Ba2Cu4Zn5 [C2/m, monoclinic], (100) face, 10.2 Å film by PBEsol => density of states within about 0.2 eV of the Fermi level 0.455 states/eV per atom
AuBa3 [R-3m, rhombohedral], (11-20) face, 6.9 Å film by HSE06 => density of states within about 0.2 eV of the Fermi level 1.055 states/eV per atom
MoNi2Zn, (110) film, about 7 Å thick, with W for the outermost Mo by PBEsol => density of states within about 0.2 eV of the Fermi level 0.692 states/eV per atom
As2IrLaRh [P4/nmm, tetragonal], (100) face, 8.6 Å film by r²SCAN+D3(BJ)-ATM+SOC => density of states within about 0.2 eV of the Fermi level 0.494 states/eV per atom
Co2Ni3Pt [Amm2, orthorhombic], (010) face, 7.7 Å film by HSE06 (remark: doubtful: the run may have ended in a false, metastable or unconverged electronic or spin state) => density of states within about 0.2 eV of the Fermi level 0.225 states/eV per atom, spin polarisation near the Fermi level 1.82 %, largest spin moment on one atom 2.233 μB
ordered Mg0.8Zn0.2Cu [P4/mmm, tetragonal], (110) face, 8.7 Å film by vdW-DF2 => density of states within about 0.2 eV of the Fermi level 0.369 states/eV per atom
N3Nb2Ti [P-6m2, hexagonal], (11-20) face, 4.4 Å film by PBEsol => density of states within about 0.2 eV of the Fermi level 0.748 states/eV per atom
RuGeSi [P4/nmm], (100) surface, 10.2 Å film by HISS+SOC => density of states within about 0.2 eV of the Fermi level 0.255 states/eV per atom
Hf5TaFe4 [P4/mmm] by HSE06 => density of states within about 0.2 eV of the Fermi level 0.311 states/eV per atom
C4MoSiW2 [P3m1, trigonal], (11-20) face, 6.2 Å film by r2SCAN (remark: doubtful: the cells may differ in a second way, such as a distortion that only some of them made, so their differences needn't come from the stated change) => density of states within about 0.2 eV of the Fermi level 0.310 states/eV per atom
Si6Ti2V [C222, orthorhombic] by TASK => density of states within about 0.2 eV of the Fermi level 0.299 states/eV per atom
MnSb2Sr [P4/nmm, tetragonal] by PBEsol (remark: not the ground state) => density of states within about 0.2 eV of the Fermi level 0.700 states/eV per atom, spin polarisation near the Fermi level -7.93 %, largest spin moment on one atom 3.406 μB [measured: MnSb2Sr (orthorhombic Pnma): ordered moment 4 μB (single crystal, for Mn, 80 K, single-crystal neutron diffraction)]
Hf3Ir3GaGe2 [P-62m], (10-10) surface, 11.3 Å film by PBEsol => density of states within about 0.2 eV of the Fermi level 0.592 states/eV per atom
CuGaSrZn2 [Imm2, orthorhombic], (010) face, 8.5 Å film by vdW-DF3-opt1 => density of states within about 0.2 eV of the Fermi level 0.665 states/eV per atom
CuO2Sr [Cmcm, orthorhombic], (100) face, 8.9 Å film by HSE06 => density of states within about 0.2 eV of the Fermi level 0.216 states/eV per atom
Ni2PtTi2, (100) film, about 10 Å thick (on the ordered crystal's own axes), with Pd for the outermost Ni by r2SCAN => density of states within about 0.2 eV of the Fermi level 0.589 states/eV per atom
SrLa4Se5 [I4/mmm], (110) surface, 6.0 Å film by PBEsol => density of states within about 0.2 eV of the Fermi level 0.529 states/eV per atom
La4InTe3 [I4/mmm], (100) surface, 16.0 Å film by r2SCAN => density of states within about 0.2 eV of the Fermi level 0.426 states/eV per atom
NNi6Pd2 [Fm-3m, cubic] by PBEsol => density of states within about 0.2 eV of the Fermi level 1.337 states/eV per atom, shear modulus (Hill average) 65.36 GPa, Young's modulus (Hill average) 178.7 GPa, elastic constant C11 278.0 GPa, elastic constant C12 197.4 GPa, elastic constant C44 90.42 GPa
Ag3Au2 [C2/m, monoclinic], (001) face, 9.1 Å film by r2SCAN => density of states within about 0.2 eV of the Fermi level 0.310 states/eV per atom
SbZn2Zr [I-4m2, tetragonal], (100) face, 4.0 Å film by PBEsol => density of states within about 0.2 eV of the Fermi level 0.600 states/eV per atom
CaCuPdZn [R3m, rhombohedral], (11-20) face, 4.3 Å film by r²SCAN+D3(BJ) => density of states within about 0.2 eV of the Fermi level 0.383 states/eV per atom
MgRhZn [I4/mmm, tetragonal], (001) face, 6.8 Å film by LDA (remark: doubtful) => density of states within about 0.2 eV of the Fermi level 0.327 states/eV per atom
GaInSrZn2 [Imm2, orthorhombic] by BLYP => density of states within about 0.2 eV of the Fermi level 0.345 states/eV per atom
ScMnPt2 [I4/mmm], (100) surface, 8.2 Å film by PBEsol => density of states within about 0.2 eV of the Fermi level 0.703 states/eV per atom, spin polarisation near the Fermi level -16.43 %, largest spin moment on one atom 4.166 μB
Au3Ca4Rh [R-3m, rhombohedral], (10-10) face, 5.7 Å film by PBEsol (remark: doubtful) => density of states within about 0.2 eV of the Fermi level 0.436 states/eV per atom
MgScNi [P4/mmm], (110) surface, 4.5 Å film by r2SCAN => density of states within about 0.2 eV of the Fermi level 0.748 states/eV per atom
AsHf6Sb2 [P-62m, hexagonal], (10-10) face, 6.5 Å film by vdW-DF => density of states within about 0.2 eV of the Fermi level 0.864 states/eV per atom
Au8Ni [I4/mmm, tetragonal], (001) face, 8.0 Å film by mBEEF (remark: doubtful) => density of states within about 0.2 eV of the Fermi level 0.373 states/eV per atom
Zr4C2TeSe [P-6m2], (11-20) surface, 8.7 Å film by r²SCAN+SOC => density of states within about 0.2 eV of the Fermi level 0.548 states/eV per atom
NTiV2 [P4/nmm, tetragonal], (100) face, 9.0 Å film by rev-vdW-DF2 => density of states within about 0.2 eV of the Fermi level 0.967 states/eV per atom
Ni2CuIn [I4/mmm], (100) surface, 7.7 Å film by LDA (VWN) => density of states within about 0.2 eV of the Fermi level 0.601 states/eV per atom